Simulation summary

half-Heusler TaIrSn; WC; hole effective mass mh* harmonically averaged over directions 0.698 m₀
MgPbSeS in P1; HSE; calculated VBM–CBM gap 2.28 eV
AgSb3S6 in P-1, on the lattice of AgBi3S6; r²SCAN; lowest zone-center optical phonon frequency (negative if imaginary) -51.41 cm⁻¹
ordered Cd0.75Hg0.25Te in R3m; rSCAN; calculated direct gap Eg,dir 0.492 eV; vs expt.: Cd0.75Hg0.25Te (alloy, F-43m): optical gap = 1.15 eV (film, electrodeposited as x = 0.72, annealed at 300 C with Hg loss, optical absorption)
Rb6Au4BrCl in I4/mmm, lattice fixed to that of Cs6Au4BrCl; r2SCAN+SOC; calculated direct gap Eg,dir 1.597 eV
CdHgTeSe in Cm; HSE; heat of formation -0.49 eV atom⁻¹
YLaIrZn in F-43m; GGA-PBEsol; θD from the mean sound velocity 206.4 K
MgHg7SSe7 in P3m1; r2SCAN+SOC; heat of formation -0.42 eV atom⁻¹
Sc2TeSe in R-3m; PBEsol+SOC (remark: doubtful: it includes the strain energy of another functional's geometry); heat of formation -1.42 eV atom⁻¹
lanthanum carbide in Fmmm; r²SCAN; cell volume per atom 17.1 A^3/atom; vs expt.: LaC2 (I4/mmm): volume = 16.95 Å³/atom (diffraction)
TiCu2Ga in Fm-3m; r²SCAN; electronic density of states near the Fermi level (within about 0.2 eV) 0.390 states/eV per atom; ⟨vF⟩ 5.340 10⁵ m/s; isotropically averaged Drude plasma energy 4.849 eV; direction-averaged ρλ 11.53 10⁻¹⁶ Ω m²
CsKLi4AsP in Pmm2; r2SCAN+rVV10; heat of formation -0.68 eV atom⁻¹
VIr in C2/m; HSE12s; electronic density of states near the Fermi level (within about 0.4 eV) 0.788 states/eV per atom
K2HgGeSe4 in I-42m; r2SCAN+SOC; cell volume per atom 28.0 A^3/atom
CaNiGeH in P4/nmm; SCAN; calculated VBM–CBM gap 0.00 eV
ordered MgSe0.4Te0.6 in I-4m2; rMS-RPBEl; cell volume per atom 31.7 A^3/atom
LiNi2IO6 in R3; r²SCAN; lowest zone-center optical phonon frequency (negative if imaginary) 175.7 cm⁻¹
ordered TaGe0.5Si1.5 in Cm; MACE-MPA-0 (machine-learned potential); cell volume per atom 15.0 A^3/atom
Ni3S in Cmcm, (001) biaxial strain, ε = +1.5%; r²SCAN; electronic density of states near the Fermi level (within about 0.2 eV) 0.874 states/eV per atom; total energy per atom referenced to zero strain 3.267 meV atom⁻¹; direction-averaged in-plane stress σip (positive for tension) 2.912 GPa
Fr2BaPbF6 in R3; r2SCAN+SOC; conduction-band effective mass 1.66 m₀
SrSbS2Cl in C2/m; GW (G0W0 from r2SCAN); calculated direct gap Eg,dir 2.658 eV
TiMo5 in P2/m; EAM (force field); cell volume per atom 15.9 A^3/atom
Fe4Al3Ge in P4/mmm; GGA-PBEsol; transverse wave speed cT in a polycrystalline solid 4.097 km s⁻¹; θD from the mean sound velocity 601.1 K
K2NaLiSSe in Pmm2; r2SCAN+D3(BJ); heat of formation -1.39 eV atom⁻¹